DFT results

Calculations on TiCrNiAl (#216) with PET-OMat-S (machine-learned potential) yield a lowest Γ-point phonon frequency excluding acoustic modes (imaginary reported as negative) of 208.2 cm^-1.
Calculations on KNa2BiBr6 (R3) with LDA yield a bulk modulus B0 of 21 GPa.
With MACE-MPA-0+D3(BJ) (machine-learned potential), we obtain for CsRbNa2S2 (#99) an average volume per atom of 28.3 Å³ per atom.
With HSE, we obtain for Tl2HSBr (#99) a computed electronic band gap of 2.00 eV.
With r²SCAN, we obtain for Cu2HgSnS2Se2 (#42) a formation energy per atom of -0.36 eV/atom.
Calculations on MgZn7S4Se4 (P3m1) with PET-OMat-S (machine-learned potential) yield an average volume per atom of 22.3 Å³ per atom.
With HSE, we obtain for ScGaN2 (#166) (at 2.5 gigapascals) a computed electronic band gap of 2.61 eV.
Calculations on Cs2AgCl7 (#139) (uniaxial strain ε = +0.8% along [001]) with r²SCAN yield an E(ε) − E(0) of 0.226 meV/atom and an axial stress under uniaxial loading (tensile positive) of 0.280 GPa.
Calculations on BaNi3Ga2 (#191) with AM05 yield a density of states within about 0.2 eV of the Fermi energy of 0.367 states/eV per atom.
With PET-OMat-S (machine-learned potential), we obtain for LaTi2CoIr (#63) an aggregate shear-wave velocity VS of 1.721 km s⁻¹ and an elastic Debye temperature θD of 217.1 K.
Calculations on CoAg5 (Cmmm) with PET-OMat-S (machine-learned potential) (remark: not the ground state) yield a bulk modulus B0 of 99 GPa.
Calculations on wolframite-type nickel(II) molybdate (biaxially strained by -3% in the (001) plane, cell otherwise fixed) with GGA-PBEsol (remark: not the ground state) yield a highest spin magnetic moment among all atomic sites of 1.393 μB, an E(ε) − E(0) of 23.71 meV/atom and an average in-plane stress (tensile positive) of -13.30 GPa. Measurements on unstrained NiMoO4 (C2/m) find an ordered moment of 1.45 μB (for Ni, 1.5 K, neutron powder diffraction).
With OFR2, we obtain for AuIn2SnBi (P3m1) a density of states within about 0.2 eV of the Fermi energy of 0.477 states/eV per atom.
Calculations on V4GaSn (#123) with HSE yield a lowest Γ-point phonon frequency excluding acoustic modes (imaginary reported as negative) of 120.1 cm^-1.
Calculations on Mg2Pd3Zn (P4/mmm) with AM05 yield a density of states within about 0.2 eV of the Fermi energy of 0.278 states/eV per atom.
With LDA, we obtain for Mg2HgZnSe4 (#160) a formation energy per atom of -0.81 eV/atom.